Calculated properties

compound & space group & case & theory & remark & result & experimental value \\
\hline
CaCuO$_2$ (110) surface & Cmmm & 13.5 Å thick film & AM05 & - & work function 5.48 eV & - \\
D022 NbPd3 & I4/mmm & Zn substituting for Nb, 1 in 9 & HSE06 hybrid DFT & - & substitution energy 0.26 eV & - \\
orthorhombic UB$_2$C (001) surface & - & 8.1 Å thick film & HSE06 hybrid DFT & - & density of states within about 0.2 eV of the Fermi level 0.477 states/eV per atom & - \\
Ag2CdGeSe2Te2 & P1 & - & PET-MAD-S 1.6+D3(BJ) (machine-learned potential) & - & volume 28.6 Å³/atom & - \\
Sc$_4$Pt$_2$CuZn & - & thin (11$\bar{2}$0)-oriented layer, roughly 9 Å in thickness, a {110} face of the cubic parent, outermost copper substituted with gold & r2SCAN meta-GGA & - & density of states within about 0.2 eV of the Fermi level 0.743 states/eV per atom & - \\
ZrNi6Si4 & P-6m2 & Ga substituting for Si (6-fold site), 1 in 12 & r2SCAN meta-GGA & - & lattice constant a 6.537 Å; lattice constant c 3.599 Å; mean distance from the doped site to its 6 nearest neighbours 2.397 Å; change in volume per atom 0.666 % & - \\
IrPd$_3$Al$_4$ & R3 & substitutional Pt impurity at the Ir site (Pt$_{Ir}$), 1/4 substitution & r2SCAN meta-GGA & - & density of states within about 0.4 eV of the Fermi level 0.345 states/eV per atom & - \\
rutile TiO2 & P42/mnm & (110) surface, 13.0 Å film & HSE06 hybrid DFT & - & electron affinity 4.78 eV & TiO2 (rutile, P42/mnm): electron affinity = 4 eV \\
HfTiNi$_2$Cu$_2$In$_2$ & P$\bar{4}$m2 & neutral Ti-on-Ni antisite defect (Ti$_{Ni}$), 32-site supercell, all Δμ = 0 relative to the elemental phases & PET-OMat-S (machine-learned potential) & - & defect formation energy 1.62 eV & - \\
Y$_2$Ge$_5$ (100) surface & Pmmn & 5.8 Å thick film & PET-OMat-S (machine-learned potential) & - & surface energy 1.00 J/m2 & - \\
HfTi$_2$VSe$_8$ & P2/m & freestanding sheet, 2-layer slab & r²SCAN+D3(BJ) & - & cleavage energy 0.45 J/m2 & - \\
HfPtSe$_2$Te$_2$ & P$\bar{3}$m1 & neutral Se-on-Hf antisite defect (Se$_{Hf}$), supercell size: 24 atoms & rVV10 & doubtful & density of states within about 0.4 eV of the Fermi level 0.264 states/eV per atom & - \\
Mg$_2$RuGa (10$\bar{1}$0) surface & P6$_3$/mmc & 3.7 Å thick film & r²SCAN+SOC & doubtful: it includes the strain energy of another functional's geometry & surface energy 1.27 J/m2 & - \\
MgZn$_2$S$_2$Te & Imm2 & - & r2SCAN meta-GGA & - & calculated band gap 1.65 eV & - \\
Ga$_3$Al$_2$P$_2$As$_3$ & Cm & substitutional Pb impurity at the Al site (Pb$_{Al}$) (site 2 of 2), 1/6 substitution & r2SCAN meta-GGA & - & lattice constant a 13.22 Å; lattice constant b 3.981 Å; lattice constant c 9.797 Å; mean distance from the doped site to its 4 nearest neighbours 2.725 Å; change in volume per atom 2.877 % & - \\
YScRhPt (110) surface & P4mm & 4.7 Å thick film & HSE12s & - & work function 3.29 eV & - \\
InGa4As4Sb & Imm2 & - & HSE12 & - & calculated band gap 0.93 eV & - \\
Ba$_2$AuCu (010) surface & Amm2 & 9.1 Å thick film & r2SCAN meta-GGA & doubtful & density of states within about 0.2 eV of the Fermi level 0.821 states/eV per atom & - \\
MnCo$_3$Ga$_2$ & Cmmm & - & r2SCAN meta-GGA & doubtful & lowest optical phonon at the zone centre (negative if imaginary) 101.1 cm⁻¹ & - \\
CuTiGe (11$\bar{2}$0) surface & P6$_3$mc & 6.1 Å thick film & r²SCAN+SOC & - & calculated band gap 0.00 eV & - \\
FePt$_2$ & - & thin (10$\bar{1}$0)-oriented layer, ~13 Å thick & DFT (PBEsol) & - & density of states within about 0.2 eV of the Fermi level 0.853 states/eV per atom; spin polarisation near the Fermi level -43.55 %; largest spin moment on one atom 3.188 μB & - \\
BaMgIn$_3$ & I4mm & neutral In vacancy (V$_{In}$) (5-fold site), supercell size: 25 atoms & TASK & - & density of states within about 0.4 eV of the Fermi level 0.347 states/eV per atom & - \\
L12 YTl$_3$ & - & - & PET-MAD-S 1.6 (machine-learned potential) & - & volume 26.5 Å³/atom & volume = 25.63 Å³/atom (diffraction) \\
Mg$_2$Ag$_2$In & P4/mbm & - & DFT (PBEsol) & - & energy of formation -0.18 eV/atom & - \\